Simulation summary

| crystal | symmetry | method | remark | highest-frequency Γ mode without LO–TO splitting [cm⁻¹] | measured |
|---|---|---|---|---|---|
| purple plague (AuAl2) | Fm-3m | DFT-PBEsol | without LO-TO splitting | 264 | - |
| GeSi3 | #156 | DFT-PBEsol | without LO-TO splitting | 490 | Si0.75Ge0.25 (diamond-type random alloy, Fd-3m): highest zone-centre phonon 502 cm⁻¹ (film, 300 K, Raman scattering) |